At the HSE level, Sr2In6Ga (P-3m1) shows a calculated electronic band gap of 0.00 eV.
According to DFT-LDA, CaSnO3 (R-3, No. 148) (under +1.5% shear between [1-100] and [11-20]) has a calculated electronic band gap of 2.99 eV. Experimentally, unstrained CaSnO3 (R-3) has a band gap of 4.4 eV (powder, optical absorption).